Calculated properties

TaGa3 (I4/mmm), +1.2% biaxial strain in the (001) plane by GGA-PBEsol (remark: doubtful) => average Fermi velocity 3.645 10⁵ m/s, Drude plasma energy ħω_p averaged over directions 2.733 eV, intraband plasma energy for polarisation parallel to the basal plane 2.792 eV, c-axis Drude plasma frequency 2.610 eV, orientation-averaged ρλ product 33.40 10⁻¹⁶ Ω m², basal-plane resistivity scaling figure of merit (ρ0λ) 34.76 10⁻¹⁶ Ω m²
rock-salt NaBr, at p = 1 GPa by PBEsol+D3(BJ) (remark: without LO-TO splitting) => maximum zone-center phonon frequency (no LO-TO splitting) 172 cm^-1; vs measured: NaBr (Fm-3m): highest zone-centre phonon = 135 cm⁻¹ (film, far-infrared transmission)
rock-salt SrS, uniaxial strain ∥ [001]: -1% by PW91 => hole effective mass (harmonic mean over directions) 0.519 m_0
AuAg2Sb (#164) by PBEsol+D3(BJ) => DOS within ~0.2 eV of EF 0.319 states/eV per atom, average Fermi velocity 10.05 10⁵ m/s
α-Ti (P63/mmc) by EAM (force field) (remark: without LO-TO splitting) => maximum zone-center phonon frequency (no LO-TO splitting) 289 cm^-1
MgAgAs-type LuPtSb by PET-OMAD-S (machine-learned potential) (remark: without LO-TO splitting) => maximum zone-center phonon frequency (no LO-TO splitting) 147 cm^-1
HfRuPtSi2 (#119) by GGA-PBE => atomic volume 15.7 Å^3/atom
ScAl2N3 (P3m1) by PBEsol0 => computed electronic band gap 4.88 eV
ZrWTi2Si4 (I-4m2) by GGA-PBEsol => density 6.092 g cm⁻³, average nearest-neighbour interatomic distance 2.514 Å, lattice parameter a 5.093 Å, unit-cell edge length c 10.15 Å, mean distance between the silicon site and the 6 closest atoms 2.544 Å
HfZrCAs (#123) by GGA-PBEsol => DOS within ~0.2 eV of EF 0.323 states/eV per atom, average Fermi velocity 7.315 10⁵ m/s, shear modulus (VRH average) 107.2 GPa, modulus of elasticity (Hill average) 265.6 GPa, c11 308.0 GPa, c12 147.7 GPa
MoNbAlC (#187) by SevenNet-l3i5 (machine-learned potential) => ΔEf -0.36 eV/atom
BeCdSSe (P3m1) by PET-OMat-S (machine-learned potential) (remark: without LO-TO splitting) => maximum zone-center phonon frequency (no LO-TO splitting) 503 cm^-1
A15 V3Au by GGA-PBE => computed electronic band gap 0.00 eV; vs measured: band gap = 0 eV (A15, a metal, no gap)
stannite Cu2CdSnTe4 by SevenNet-l3i5 (machine-learned potential) => atomic volume 31.1 Å^3/atom
Pt2Si (#139), at p = 1.5 GPa by GGA-PBEsol => change in cell volume -0.648 %
Li4HCl3 (#221) by PET-OMAD-S (machine-learned potential) => ΔEf -1.44 eV/atom
LiMg (P-6m2), on the lattice of LiPt by GGA-PBE => DOS within ~0.2 eV of EF 0.430 states/eV per atom, average Fermi velocity 7.545 10⁵ m/s
cubic BAs, biaxially strained by +0.8% in the (111) plane by GGA-PBEsol => Poisson's ratio (Voigt–Reuss–Hill average) 0.138, polycrystalline P-wave velocity 7.624 km/s, aggregate shear-wave velocity VS 4.941 km/s, elastic-constant Debye temperature TD 673.7 K; vs measured: unstrained BAs (cubic, F-43m): Poisson's ratio = 0.22; unstrained BAs (zincblende, F-43m): Debye temperature = 800 K
Li2RhIn (#216) by GGA-PBEsol => density 6.366 g cm⁻³, average nearest-neighbour interatomic distance 2.697 Å, lattice parameter a 6.229 Å, mean distance between the rhodium site and the 8 closest atoms 2.697 Å
AlB2N2P (I-4m2) by DFT-LDA => CBM effective mass 0.34 m_0
ScGaN2 (#166), biaxially strained by +2% in the (0001) plane by PET-OMAD-S (machine-learned potential) => atomic volume 10.6 Å^3/atom
ZnO by AM05 => CBM effective mass 0.15 m_0; vs measured: electron mass = 0.28 m_e (wurtzite, isotropic)
KAuF6 (#166), in the KAsF6 lattice by HSE06@PBE => computed electronic band gap 4.38 eV
LiNbO3-type LiOsO3 by GGA-PBE => DOS within ~0.2 eV of EF 0.565 states/eV per atom